First-principles data

- AlBiBr<sub>6</sub> (space group R-3): DD-r2SCANH computed E<sub>g</sub>^dir 3.945 eV, median photon energy of the optical transitions 6.413 eV
- dimagnesium carbide (space group Fm-3m), +1% uniaxial strain along [111]: PBEsol+D3(BJ) computed E<sub>g</sub>^dir 1.652 eV
- Cl<sub>6</sub>KNaTh (space group Cm): DFT (PBEsol) computed E<sub>g</sub>^dir 4.885 eV
- nitrogen (space group Cmcm), at 4.5 GPa: QSGW computed E<sub>g</sub>^dir 13.29 eV [experimental value: N2 (Pa-3): optical gap 8.5 eV (film, 6 K, VUV absorption)]